Simulation summary

formula	space group	case	method	remark	result	experimental value
Sc2AlInGa2N6	C2	-	DFT-LDA	-	average distance from In to its 6 nearest neighbors 2.230 angstrom; average distance from Ga to its 6 nearest neighbors 2.150 angstrom	-
Ta5NbC6	C2/m	(100) surface, 14.2 Å film	GGA-PBEsol	-	average nearest-neighbor distance 2.176 angstrom; slab thickness between the outermost nuclei 12.64 angstrom; minimum nearest-neighbour distance 2.085 angstrom	-
C3HfNbW2	R3m	-	GGA-PBE	-	enthalpy of formation -0.37 eV atom⁻¹	-
(0001) alpha-dirhodium trioxide surface	-	9.2 Å film	GGA-PBEsol	-	E<sub>vac</sub> − E<sub>CBM</sub> 4.58 eV	-
B1 hafnium(IV) carbide	-	Y<sub>Hf</sub> center, 1 in 16	DFT-LDA	-	N(E) within ~0.4 eV of E<sub>F</sub> 0.154 states/eV per atom	-
ZrSn<sub>2</sub>S<sub>3</sub>Se<sub>3</sub>	Cm, No. 8	2D form, 2 layers	rev-vdW-DF2	doubtful	E<sub>vac</sub> − E<sub>CBM</sub> 5.72 eV	-
W<sub>2</sub>MoS<sub>3</sub>O<sub>6</sub>	Cmmm, No. 65	-	PET-OMAD-S (machine-learned potential)	-	volume per atom 18.2 Å^3/atom	-
ilmenite nickel titanium trioxide	-	Cr<sub>Ni</sub> center, 1 in 8	GGA-PBEsol	not the ground state	lattice parameter a 4.999 angstrom; c-axis length 13.59 angstrom; average distance from the dopant site to its 6 nearest neighbors 1.983 angstrom; relative change in mean atomic volume 0.148 %	-
ordered Sn<sub>0.25</sub>Ge<sub>0.625</sub>Si<sub>0.125</sub>	R3m, No. 160	Ge<sub>Sn</sub><sup>0</sup> center (next to 4 Ge), 32-atom cell, from the pure elements	r2SCAN+rVV10	doubtful: it includes the strain energy of another functional's geometry	E<sub>f</sub> -0.07 eV	-
(11-20) NiTeSe surface	P3m1, No. 156	9.2 Å film	r2SCAN+rVV10	-	work function φ 4.90 eV	-
(0001) hexagonal close-packed nickel surface	-	12.3 Å film	SevenNet-0 (machine-learned potential)	-	specific surface energy 1.66 J m-2	Ni (Fm-3m): mean surface energy 1.9 J/m²
ZrTiN2	P4/mmm	(110) surface, 6.7 Å film	PET-OMat-S (machine-learned potential)	-	specific surface energy 1.05 J m-2	-
orthorhombic OsB2	Pmmn	Mn substituting for Os, 1 in 8	r²SCAN	doubtful: it includes the strain energy of another functional's geometry	substitutional energy -0.30 eV	-
(10-11) alpha-quartz germanium(IV) oxide surface	P3<sub>2</sub>21, No. 154	10.5 Å film	HSE06@PBE	-	calculated VBM–CBM gap 2.64 eV	bulk GeO2 (hexagonal, quartz type, P3121): band gap 6.6 eV
D023 zirconium trialuminide	I4/mmm, No. 139	-	GGA-PBE	doubtful: it relaxed to a cell whose proportions differ from the given one's by over 8%	volume per atom 17.4 Å^3/atom	volume 17.34 Å³/atom (diffraction)
(11-20) GaInAsSb surface	P3m1, No. 156	4.4 Å film	MACE-MPA-0 (machine-learned potential)	-	specific surface energy 0.37 J m-2	-
α-Na<sub>2</sub>MgPb	-	Vac<sub>Pb</sub><sup>0</sup> center, 32-atom cell, from the pure elements	PET-OMat-S (machine-learned potential)	-	E<sub>f</sub> 1.79 eV	-
ordered GaSe<sub>0.75</sub>S<sub>0.25</sub>	P3m1, No. 156	Hg<sub>Ga</sub> center (site 1 of 4), 1 in 16	vdW-DF-cx	doubtful: it includes the strain energy of another functional's geometry	substitutional energy 1.42 eV	-
Br5ClK2W	I4mm	-	GGA-PBEsol	doubtful: it includes the strain energy of another functional's geometry	enthalpy of formation -1.17 eV atom⁻¹	-
(001) rock-salt zinc monoxide surface	Fm-3m, No. 225	10.7 Å film	GGA-PBEsol	-	E<sub>vac</sub> − E<sub>CBM</sub> 4.36 eV	ZnO (wurtzite, P63mc): electron affinity 4.35 eV
rhombohedral moly disulfide	-	2D form, 2 layers	DFT-LDA	doubtful	m<sub>e</sub>* 0.75 m_e	-
SrCaScVO<sub>6</sub>	I-4, No. 82	-	GGA-PBE	doubtful	harmonic mean of the directional hole effective masses 1.596 m_e	-
HfSnSe<sub>2</sub>Te<sub>2</sub>	Pm, No. 6	2D form, 2 layers	r²SCAN	doubtful	N(E) within ~0.2 eV of E<sub>F</sub> 0.227 states/eV per atom	-
Cr (elemental chromium)	-	film, in (001) orientation,, about 10 Å thick	DFT-LDA	doubtful	N(E) within ~0.2 eV of E<sub>F</sub> 1.294 states/eV per atom	-